{"formula": "spinel Mg2VO4", "case": "magnetic ordering: ferromagnetic", "xc": "LAK", "calculated band-gap energy [eV]": 0.00}
{"formula": "Be2Zn2S3Se", "sg": "P3m1, #156", "xc": "PBEsol", "remark": "doubtful", "m_e* [m₀]": 0.24}
{"formula": "Sn3SiGe4", "sg": "P-43m, #215", "xc": "PET-MAD-S 1.6 (machine-learned potential)", "G_Hill [GPa]": 29.22, "polycrystalline Young's modulus (Hill) [GPa]": 74.42, "elastic modulus C11 [GPa]": 82.57, "elastic modulus C12 [GPa]": 40.88, "elastic modulus C44 [GPa]": 36.64}
{"formula": "D022 VNi3", "sg": "I4/mmm, #139", "case": "8 GPa", "xc": "MEAM (force field)", "mean atomic volume [Å³ per atom]": 11.6, "lab value": "VNi3 (I4/mmm) at ambient pressure: volume 11.14 Å³/atom (diffraction)"}
{"formula": "La4Y2O9", "sg": "C2/m, #12", "case": "(001) in-plane biaxial strain of +1.6%, no out-of-plane cell relaxation", "xc": "PET-OMAD-S (machine-learned potential)", "remark": "doubtful: it relaxed to a cell whose proportions differ from the given one's by over 8%", "energy relative to the unstrained structure [meV/atom]": 6.247, "average in-plane normal stress (+ tensile, − compressive) [GPa]": 3.984}
{"formula": "Ba2ZrSnO6", "sg": "P4/mmm", "xc": "PBE", "enthalpy of formation [eV atom⁻¹]": -2.74}
{"formula": "MgHgZnO3", "sg": "P3m1, #156", "xc": "PBEsol", "enthalpy of formation [eV atom⁻¹]": -1.43}
{"formula": "hexagonal-diamond Ge", "case": "[1-100], [0001] shear strain component = +1.5%", "xc": "r2SCAN", "minimum optical phonon frequency ω_min at the Γ point (imaginary modes negative) [cm^-1]": 53.57}
{"formula": "TiSi2O6", "sg": "C222, #21", "case": "4 GPa", "xc": "BLYP", "mean atomic volume [Å³ per atom]": 15.7}
{"formula": "Y3Ti3Al2C2", "sg": "P4mm, #99", "case": "+3% isotropic strain within the (100) plane", "xc": "PBE", "density of states within about 0.2 eV of the Fermi energy [states/eV per atom]": 0.761, "energy relative to the unstrained structure [meV/atom]": 19.90, "average in-plane normal stress (+ tensile, − compressive) [GPa]": 5.251}
{"formula": "InS", "case": "2D sheet, in-plane uniaxial ε = +0.75%, ⊥ shortest lattice translation", "xc": "PBE+SOC", "ionization energy [eV]": 6.22}
{"formula": "Pb3ZrNb2O9", "sg": "P4mm", "xc": "optB88-vdW", "density of states within about 0.4 eV of the Fermi energy [states/eV per atom]": 0.283}
{"formula": "InGa3O6", "sg": "R-3, #148", "case": "50% unlike-species pairs, R-3 ordering", "xc": "PBE", "mean atomic volume [Å³ per atom]": 10.8}
{"formula": "VTiO4", "sg": "Cmmm, #65", "case": "keeping the GeTiO4 lattice", "xc": "PBE", "magnetic moment per atom [μB per atom]": 0.17}
{"formula": "Hg2SeTe", "sg": "P-4m2, #115", "case": "[110], [001] shear strain component = +1.8%", "xc": "PET-OMat-S+D3(BJ) (machine-learned potential)", "remark": "without LO-TO splitting", "highest optical phonon frequency at Γ [cm^-1]": 149}
{"formula": "WGeSi2O8", "sg": "P3, #143", "xc": "r2SCAN", "remark": "doubtful", "density of states within about 0.4 eV of the Fermi energy [states/eV per atom]": 0.441}
{"formula": "InGa4AlP6", "sg": "P3m1, #156", "xc": "PBE", "density [g/cm³]": 3.859, "average nearest-neighbor distance [Å]": 2.401, "unit-cell parameter a [Å]": 3.933, "cell parameter along the c axis [Å]": 19.48, "mean distance d_avg of the 4 nearest atoms from the P site [Å]": 2.419}
{"formula": "RuCo11", "sg": "Pmm2, #25", "xc": "r2SCAN", "density of states within about 0.4 eV of the Fermi energy [states/eV per atom]": 0.888, "spin polarization P close to the Fermi level [%]": -60.15, "largest local spin magnetic moment μ_spin [Bohr magnetons]": 1.969}
{"formula": "2H-WSe2", "case": "-2.4% isotropic strain within the (0001) plane", "xc": "PBE0@PBE", "calculated band-gap energy [eV]": 1.97, "lab value": "unstrained WSe2 (layer-type, P63/mmc): band gap 1.2 eV"}
{"formula": "half-Heusler TaFeSb", "xc": "PBE", "bulk modulus B_0 [GPa]": 175}
{"formula": "Au3Ag3Sb2", "sg": "Pmm2, #25", "xc": "PET-MAD-S 1.6 (machine-learned potential)", "remark": "doubtful: it relaxed to a cell whose proportions differ from the given one's by over 8%", "enthalpy of formation [eV atom⁻¹]": 0.15}
{"formula": "Ba3HfZr2O9", "sg": "Cmmm", "case": "+1.5% biaxial strain in the (001) plane", "xc": "HSE06@PBE", "calculated band-gap energy [eV]": 5.01}
{"formula": "SnSi4", "sg": "Cm, #8", "case": "-1% isotropic strain within the (010) plane", "xc": "HSE06@PBE", "remark": "doubtful: the k-points may have missed a band edge, or a crossing of bands", "calculated band-gap energy [eV]": 0.80}
{"formula": "MnS", "sg": "P4/nmm, #129", "case": "2 GPa", "xc": "MACE-MPA-0 (machine-learned potential)", "mean atomic volume [Å³ per atom]": 17.3, "lab value": "MnS (F-43m) at ambient pressure: volume 21.95 Å³/atom (diffraction)"}
{"formula": "InScO3", "sg": "R3c", "case": "at 20 GPa", "xc": "PBE", "calculated direct band gap [eV]": 3.434}
{"formula": "Pt", "xc": "r2SCAN", "bulk modulus B_0 [GPa]": 275, "lab value": "bulk modulus 279 GPa"}
{"formula": "HfH2", "sg": "I4/mmm", "case": "on the lattice of TiH2", "xc": "PBE", "remark": "without LO-TO splitting", "highest optical phonon frequency at Γ [cm^-1]": 1594}
{"formula": "Zn5STe4", "sg": "R3m, #160", "xc": "r2SCAN", "calculated band-gap energy [eV]": 0.96}
{"formula": "rock-salt HgTe", "sg": "Fm-3m", "xc": "r2SCAN", "density of states within about 0.2 eV of the Fermi energy [states/eV per atom]": 0.571, "mean carrier speed at the Fermi energy [10⁵ m/s]": 7.509}
{"formula": "GaGe2SbSe5", "sg": "P3m1, #156", "case": "keeping the ScGe2SbSe5 lattice", "xc": "rev-vdW-DF2", "remark": "doubtful: the gap is so narrow that the bands may be crossed or inverted", "calculated band-gap energy [eV]": 0.14}
{"formula": "CdZnS2", "sg": "P-6m2, #187", "xc": "rev-vdW-DF2", "density [g/cm³]": 3.853, "average nearest-neighbor distance [Å]": 2.379, "unit-cell parameter a [Å]": 4.033, "cell parameter along the c axis [Å]": 14.80, "mean distance d_avg of the 3 nearest atoms from the Cd site [Å]": 2.422}
{"formula": "TaNbAs2", "sg": "Imm2, #44", "case": "+1% isotropic strain within the (001) plane", "xc": "PBEsol", "mean atomic volume [Å³ per atom]": 17.3}